Compound & Symmetry & System & Theory & Remark & Result & experiment \\
\hline
tetragonal HfRhAu$_{2}$ & P4/mmm & - & PBEsol & - & θ$_{D}$ from the mean sound velocity 231.9 K & - \\
KNbO3 & Amm2 & +1.12% shear strain between [001] and [100] & HSE06 & - & calculated lowest direct bandgap 4.457 eV & - \\
Sr3CaSb4N4 & Cm & - & optB86b-vdW & doubtful: it includes the strain energy of another functional's geometry & alloy formation enthalpy from the P21/m parent compounds CaSbN and SrSbN 9.137 meV per atom & - \\
monoclinic Ba$_{2}$Nb$_{2}$O$_{7}$ & C2/m & - & SevenNet-l3i5 (machine-learned potential) & without LO-TO splitting & ω$_{max}$(Γ) 862 cm⁻¹ & - \\
YInN2 & I41/amd & - & LDA & doubtful: it includes the strain energy of another functional's geometry & ΔE$_{f}$ -1.0 eV atom⁻¹ & - \\
rhombohedral ordered In$_{0.4}$Al$_{0.6}$P$_{0.8}$Sb$_{0.2}$ & R3m & -1% biaxial strain in the (11-20) plane & HSE06 & - & average volume per atom 24 Å³/atom & - \\
hexagonal lead(II) oxide & P6$_{3}$mc & - & LDA & - & lowest zone-center optical phonon frequency (negative if imaginary) 22.46 cm⁻¹ & - \\
Ta3Ag2 & Fmmm & - & r²SCAN & - & average volume per atom 18 Å³/atom & - \\
orthorhombic HfIrCu & Cmcm & -1.6% biaxial strain in the (010) plane & PET-OMat-S (machine-learned potential) & - & lowest zone-center optical phonon frequency (negative if imaginary) 77.22 cm⁻¹ & - \\
trigonal SbAuNiSn & P3m1 & - & PBEsol & - & density of states within about 0.2 eV of the Fermi energy 0.427 states/eV per atom; Fermi velocity averaged over the Fermi surface 7.289 10⁵ m/s; shear modulus (VRH average) 38.11 GPa; E$_{VRH}$ 102.3 GPa; C$_{11}$ 156.7 GPa; C$_{12}$ 86.67 GPa & - \\
cubic ScHgZnAl & F$\bar{4}$3m & - & PBEsol+SOC & - & lowest zone-center optical phonon frequency (negative if imaginary) 109.5 cm⁻¹ & - \\
monoclinic Cs$_{2}$HfCl$_{4}$Br$_{2}$ & C2/m & - & vdW-DF3-opt1 & without LO-TO splitting & ω$_{max}$(Γ) 306 cm⁻¹ & - \\
trigonal Al$_{2}$TaC$_{3}$ & P$\bar{3}$m1 & on the lattice of Zr2TaC3 & PET-OMat-S (machine-learned potential) & - & lowest zone-center optical phonon frequency (negative if imaginary) -81.24 cm⁻¹ & - \\
LiPdAl2 & Fm-3m & - & MS0 & - & average volume per atom 14 Å³/atom & volume = 13.81 Å³/atom (diffraction) \\
tetragonal Ba$_{2}$CuO$_{2}$F$_{2}$ & I4/mmm & - & r²SCAN & - & cell length a 3.909 Å; unit cell dimension c 14.64 Å; D$_{calc}$ 6.060 g/cm³; average nearest-neighbor distance 2.386 Å; min. F–1NN distance 2.708 Å; longest F–neighbour distance in the first coordination sphere 2.885 Å & - \\
VAlO3 & R-3 & - & PBEsol & - & density of states within about 0.2 eV of the Fermi energy 0.545 states/eV per atom; spin polarisation near the Fermi level 99.56 %; maximum spin magnetic moment on a single atom 1.561 Bohr magnetons & - \\